Calculated properties

crystal, symmetry, method, remark, calculated band gap [eV], expt.
orthorhombic Ba2SnS4, No. 62, DFT-r2SCAN, -, 2.61, -
monoclinic ordered BSe0.5S0.5, No. 10, DFT-HSE06, -, 3.84, -
hexagonal InRe3N6, No. 182, DFT-HSE06, -, 1.08, -
orthorhombic K5SbH3I, No. 26, DFT-HSE06, -, 2.77, -
tetragonal RaMgCl4, No. 88, DFT-HSE06, -, 6.51, -
monoclinic Na2GaRhSe4, No. 10, DFT-HSE06, -, 1.70, -
orthorhombic Li2TiTeO6, No. 34, DFT-HSE06, -, 4.23, band gap = 3.67 eV
monoclinic Ti2Ta2C3, No. 12, DFT-r2SCAN, -, 0.00, -
monoclinic Cd2Zr3O8, No. 12, DFT-HSE06, -, 4.81, -
trigonal Y2CICl, No. 156, rev-vdW-DF2, -, 0.45, -
rhombohedral Cs3Bi2Ta3O12, No. 166, r2SCAN+rVV10, -, 3.39, -
monoclinic NaB4N4H, No. 14, DFT-HSE06, -, 4.48, -
cubic Sr2HfSiO6, No. 225, G0W0 with spin-orbit coupling, -, 6.77, -
CuPt-ordered InAs0.5P0.5, -, DFT-HSE06, -, 0.77, -
monoclinic RbLaSi2Te2O12, No. 5, DFT-HSE06, -, 4.50, -
rhombohedral AlNb3(PO4)6, No. 146, DD-r2SCANH with spin-orbit coupling, -, 6.08, -
monoclinic W3Te2Se4, No. 15, r2SCAN+rVV10, -, 1.06, -
tetragonal NaAgBeSiS4, No. 82, DFT-HSE06, -, 3.51, -
rhombohedral NdAc3Fe2Ga2O12, No. 155, DFT-HSE06, 4f levels left out, 3.95, -
monoclinic In5RhTe3O18, No. 5, G0W0 with spin-orbit coupling, -, 2.11, -
tetragonal SrAl2ThO6, No. 125, DD-RSH-CAM with spin-orbit coupling, -, 7.29, -
Co3NiBe4, Im-3m, DFT-r2SCAN, -, 0.00, -
tetragonal KCo2S2, No. 139, DFT-r2SCAN, -, 0.00, -
monoclinic Cu2GeS3, Cc, DFT-HSE06, -, 1.24, "band gap = 1.65 eV (powder, 295 K, quantum-efficiency edge)"